Calculated properties

RhPt6Cu in C2/m; DFT (r2SCAN); volume per atom: 15 Å³ per atom
RhPSe in Pbca; DFT (r2SCAN); volume per atom: 17 Å³ per atom
Mg2ZnSn in Fm-3m; DFT (r2SCAN); volume per atom: 21 Å³ per atom
CuAg6 intermetallic in I4/mmm; DFT (r2SCAN); volume per atom: 16 Å³ per atom
samarium ruthenium boride SmRu4B4 in I41/acd; DFT (r2SCAN); volume per atom: 12 Å³ per atom
bismuth chromium oxide Bi2CrO6 in P42/mnm; DFT (r2SCAN); volume per atom: 13 Å³ per atom
manganese copper phosphide MnCuP in Pnma; DFT (r2SCAN); volume per atom: 13 Å³ per atom
Li4Ho3TmS8 in R-3m; DFT (r2SCAN); volume per atom: 20 Å³ per atom
potassium thallium silver bromide KTlAgBr6 in C2; r2SCAN+rVV10; volume per atom: 33 Å³ per atom
K4LiReO6 in C2/m; DFT (r2SCAN); volume per atom: 15 Å³ per atom
Cs3SrCu2Br9 in P-3m1; r2SCAN+rVV10; volume per atom: 32 Å³ per atom
Hf5Co6Zn intermetallic in Immm; DFT (r2SCAN); volume per atom: 15 Å³ per atom
C3H6ClNO in P21/c; r2SCAN+rVV10; volume per atom: 10 Å³ per atom; vs experimental value: volume 10.09 Å³/atom (173 K, diffraction)
Tl6MnCl8 in Fm-3m; r2SCAN+U+rVV10; volume per atom: 33 Å³ per atom
cobalt gold sulfide Co2AuS4 in Fd-3m; DFT (r2SCAN); volume per atom: 16 Å³ per atom
SrPdAl intermetallic in P4/nmm; DFT (r2SCAN); volume per atom: 24 Å³ per atom